orthorhombic NaGdTi2O6 (Pmn2_1, no. 31) was studied in DFT-r2SCAN, where its atomic volume equals 11.1 A^3/atom.

monoclinic LaSiTe3 (P2_1/c, no. 14) was studied in DFT-r2SCAN, where its atomic volume equals 32.9 A^3/atom.

orthorhombic Sr2Pt2Cd (Immm, no. 71) was studied in r2SCAN+rVV10, where its atomic volume equals 24.5 A^3/atom. Experimentally, it has a volume of 24.86 Å³/atom (293 K, diffraction).

rhombohedral CdIn4Sb4S (R3m, no. 160) was studied in HSE06+D3, where its atomic volume equals 31.8 A^3/atom.

Within r2SCAN+U, monoclinic Bi2CuFeO6 (P2_1/c, no. 14) is found to have an atomic volume of 11.7 A^3/atom.

Within DFT-HSE06, Rb2KMoCl6 (Fm-3m) is found to have an atomic volume of 31.5 A^3/atom.

Within r2SCAN+rVV10, hexagonal HfSe (P-6m2, no. 187) is found to have an atomic volume of 19.1 A^3/atom.

monoclinic Rb2Sb4O11 (C2/m, no. 12) was studied in DFT-HSE06, where its atomic volume equals 15.8 A^3/atom. In experiments on Rb2Sb4O11 (C2/m), the volume is 15.59 Å³/atom (120 K, diffraction).

Within r2SCAN+D4, orthorhombic GeTe (Cmcm, no. 63) is found to have an atomic volume of 31.2 A^3/atom. In experiments on GeTe (Fm-3m), the volume is 26.81 Å³/atom (diffraction).

tetragonal BaMg2V2O8 (I4_1/acd, no. 142) was studied in r2SCAN+U, where its atomic volume equals 12.5 A^3/atom. When BaMg2V2O8 (I41/acd) is measured, the volume is 12.55 Å³/atom (diffraction).

tetragonal Ti3Ru4Si (P4/mmm, no. 123) was studied in DFT-r2SCAN, where its atomic volume equals 13.8 A^3/atom.

orthorhombic SrCaMgAs2 (Cmc2_1, no. 36) was studied in r2SCAN+rVV10, where its atomic volume equals 26.3 A^3/atom.

Within DFT-r2SCAN, tetragonal TaSiAs (P4/nmm, no. 129) is found to have an atomic volume of 16.1 A^3/atom. In experiments on TaSiAs (P4/nmm), the volume is 16.03 Å³/atom (diffraction).

Within DFT-r2SCAN, orthorhombic HfPd (Cmcm, no. 63) is found to have an atomic volume of 18.5 A^3/atom.

La2Rh3Bi2 (Pmmn) was studied in r2SCAN+rVV10, where its atomic volume equals 23.9 A^3/atom.

Within DFT-r2SCAN, tetragonal TmIr2P2 (P4/nmm, no. 129) is found to have an atomic volume of 15.8 A^3/atom.

Within DFT-r2SCAN, monoclinic Hf4CO (P2/m, no. 10) is found to have an atomic volume of 15.7 A^3/atom.

Within r2SCAN+U, orthorhombic TiVO4 (Amm2, no. 38) is found to have an atomic volume of 10.2 A^3/atom.

tetragonal Hg5Ga2Te8 (I-4m2, no. 119) was studied in r2SCAN+rVV10, where its atomic volume equals 33.1 A^3/atom.

hexagonal Gd6RuBi2 (P-62m, no. 189) was studied in DFT-r2SCAN, where its atomic volume equals 28.6 A^3/atom.

hexagonal Zr4SiC3 (P6_3/mmc, no. 194) was studied in DFT-r2SCAN, where its atomic volume equals 14.7 A^3/atom.

orthorhombic CaTeO4 (Pbcn, no. 60) was studied in DFT-HSE06, where its atomic volume equals 13.9 A^3/atom. When CaTeO4 (Pna21) is measured, the volume is 16.87 Å³/atom (293 K, diffraction).

CsSnS3 (P-1) was studied in DFT-HSE06, where its atomic volume equals 33.2 A^3/atom.

Within optB88-vdW, rhombohedral Hf2MoCr3 (R-3m, no. 166) is found to have an atomic volume of 15.5 A^3/atom.